Calculated properties

According to hybrid DFT (HSE06), hexagonal La₂ZnAgGe₂ (P6̄m2) has a calculated energy gap of 0.0 eV. According to r2SCAN+D3(BJ), trigonal CsMgSbBr₆ (P312) (at p = 3 GPa) has a calculated energy gap of 2.8 eV. At the hybrid DFT (HSE06) level, CdHg3Se2Te2 (Cmm2) (on the lattice of MgHg3Se2Te2) shows a calculated energy gap of 0.2 eV. According to DD-RSH-CAM, tetragonal InGe₂NbO₈ (I4̄m2) has a calculated energy gap of 5.9 eV. At the HSE06+D3(BJ) level, trigonal HfZrSe₂Te₂ (P3̄m1) (-1% (0001) biaxial strain) shows a mean atomic volume of 25 Å³ per atom. At the DFT (PBEsol) level, rhombohedral Ba₂CuO₂F (R3̄m) (+1% (0001) biaxial strain) shows a mean atomic volume of 21 Å³ per atom. At the DFT (LDA) level, orthorhombic In₃GaSbAs₃ (Amm2) shows a mean atomic volume of 28 Å³ per atom. At the HISS level, tetragonal RhPdZnAl (P4mm) (at p = 3 GPa) (remark: without LO-TO splitting) shows a highest optical phonon frequency at Γ of 351 cm-1. At the DFT (LDA) level, tetragonal Ti₂N₂O (I4/mmm) shows a bulk elastic modulus of 190 GPa. According to hybrid DFT (HSE06), trigonal In₂Al₄N₃As₃ (P3m1) has an elastic modulus C33 of 211.4 GPa, an elastic modulus C44 of 34.41 GPa, an isotropic Poisson ratio (VRH) of 0.331, a polycrystalline longitudinal elastic wave velocity vl of 5.606 km s⁻¹, a polycrystalline shear wave velocity of 2.816 km s⁻¹ and a ΘD (elastic) of 360.7 K. At the DFT (r2SCAN) level, trigonal CsScBiH (P3m1) (remark: doubtful) shows a mh* (harmonic average over directions) of 2.248 m₀. According to MACE-MPA-0 (machine-learned potential), rhombohedral Zn₃InGaS₆ (R3m) (remark: without LO-TO splitting) has a highest optical phonon frequency at Γ of 366 cm-1. At the DFT (LDA) level, trigonal Pd₉Cd₂In (P3̄m1) (remark: doubtful: it includes the strain energy of another functional's geometry) shows an E_form of -0.3 eV/atom. According to DFT (PBEsol), orthorhombic HfZrTi₂N₄ (Cmmm) has a ΘD (elastic) of 700.4 K. At the DFT (r2SCAN) level, Ca2LaNbO6 (C2/m) shows an average distance between Ca and its 5 nearest neighbours of 2.381 angstrom. At the DFT (PBEsol) level, monoclinic BeInAlSe₂S₂ (C2) shows an E_form of -0.8 eV/atom. At the r2SCAN+rVV10 level, AlB2-type manganese diboride (P6/mmm) shows a net spin moment of 0.0 μ_B/atom. In the lab, it shows a saturation moment per atom of 0.19 μB (per Mn atom, corrected for Mn3B4 impurity). According to MACE-MPA-0 (machine-learned potential), monoclinic MnWPt₁₀ (C2/m) (remark: not the ground state) has a Voigt–Reuss–Hill shear modulus of 82.90 GPa, a VRH Young's modulus of 224.2 GPa, a frequency of the highest optical mode at Γ in the computed cell of 197.7 cm-1, a ΔE_mix vs. Cmmm WPt₅ and Cmmm MnPt₅ of -11.46 meV per atom, an isotropic Poisson ratio (VRH) of 0.352 and a polycrystalline longitudinal elastic wave velocity vl of 4.310 km s⁻¹. At the HSE03 level, trigonal NiCo₂Si₂ (P3m1) (at the lattice parameters of NiCo₂Ge₂) shows a density of states within about 0.2 eV of the Fermi energy of 0.314 states/eV per atom. At the DFT (r2SCAN) level, orthorhombic MgSiN2 (Pna21) (+0.8% biaxial strain in the (001) plane) shows a static relative permittivity of 8. As measured, unstrained MgSiN2 (Pna21) has a static permittivity of 9.5 (powder). According to rVV10, trigonal Hf₃TeSe₅ (P31m) has a mean atomic volume of 27 Å³ per atom. According to DFT (PBEsol), cubic Sc₃InN₄ (P4̄3m) has a frequency of the highest optical mode at Γ in the computed cell of 614.5 cm-1 and a ΔE_mix vs. F4̄3m InN and F4̄3m ScN of 0.979 meV per atom. At the DFT (PBEsol) level, rhombohedral Nb₂Mo₃ (R3̄m) (at p = 2 GPa) shows a density of states within about 0.2 eV of the Fermi energy of 0.576 states/eV per atom. At the DFT (PBEsol) level, orthorhombic TaW₂MoSi₈ (Cmmm) shows a ΘD (elastic) of 616.2 K. At the MS-PBEl level, orthorhombic PtAu₂Cu (Cmmm) shows a mean atomic volume of 15 Å³ per atom. At the SCAN+rVV10 level, trigonal CuHfN₂ (P3m1) shows an E_form of -0.8 eV/atom. At the r2SCAN+SOC level, orthorhombic Ga₃PAs₂ (Cmc2₁) (at the lattice parameters of Al₃PAs₂) shows a calculated smallest direct gap of 1.160 eV. At the DFT (r2SCAN) level, hexagonal Hf₂TiN (P6₃/mmc) shows a wavenumber of the lowest-lying optical phonon at the Brillouin zone centre (negative if imaginary) of 42.27 cm-1. At the PET-OMat-S (machine-learned potential) level, tetragonal Ni₄ZnAl₃ (P4/mmm) shows a Voigt–Reuss–Hill shear modulus of 59.06 GPa, a VRH Young's modulus of 157.2 GPa, an elastic modulus C11 of 185.6 GPa, an elastic modulus C12 of 140.3 GPa, an elastic modulus C13 of 141.0 GPa and an elastic modulus C33 of 178.9 GPa. At the DFT (PBEsol) level, HgSe (Pmmn) shows a mean atomic volume of 31 Å³ per atom. As measured, HgSe (F-43m) has a volume of 28.07 Å³/atom (diffraction). According to PET-MAD-S 1.6 (machine-learned potential), trigonal V₄Ga₂CN (P3̄m1) (remark: without LO-TO splitting) has a highest optical phonon frequency at Γ of 711 cm-1. At the hybrid DFT (HSE06) level, orthorhombic Sr₂CdSb₂ (Cmc2₁) shows a mean atomic volume of 34 Å³ per atom.